scandium oxyfluoride in Pca21, no. 29 / r2SCAN / volume: 11.2 Å^3/atom; vs experiment: ScOF (P21/c): volume = 11.46 Å³/atom (diffraction)
Mg3InS4 in P4/mmm / r2SCAN+rVV10 / volume: 18.8 Å^3/atom
BaBC3N3 in R-3c, no. 167 / r2SCAN / volume: 15.6 Å^3/atom
AlHf2SbTe2 in P-4m2, no. 115 / r2SCAN+rVV10 / volume: 22.5 Å^3/atom
Ac2Hf3O9 in Pmma / r2SCAN / volume: 14.8 Å^3/atom
Mg6PdCu2 in I4/mmm, no. 139 / r2SCAN / volume: 17.6 Å^3/atom
LaTiSbO6 in P312 / r2SCAN / volume: 13.6 Å^3/atom
SrCaPt in F-43m, no. 216 / PBEsol / volume: 29.6 Å^3/atom
Na3BaSrN in P21/m / r2SCAN / volume: 35.8 Å^3/atom
TlGeCl3 in R3c, no. 161 / r2SCAN / volume: 30.6 Å^3/atom
Ni3GaAl3Si2 in I-4m2, no. 119 / r2SCAN / volume: 14.1 Å^3/atom
palladium triphosphide in Im-3, no. 204 / r2SCAN / volume: 17.1 Å^3/atom
KYCdTe3 in P63mc / r2SCAN+rVV10 / volume: 35.0 Å^3/atom
Ra2PdZrO6 in R-3m, no. 166 / r2SCAN / volume: 15.2 Å^3/atom
C4H8O2N4 in P-1, no. 2 / HSE06+D3 / volume: 8.4 Å^3/atom
cesium lithium tungstate in P63, no. 173, non-spin-polarized / r2SCAN / volume: 20.2 Å^3/atom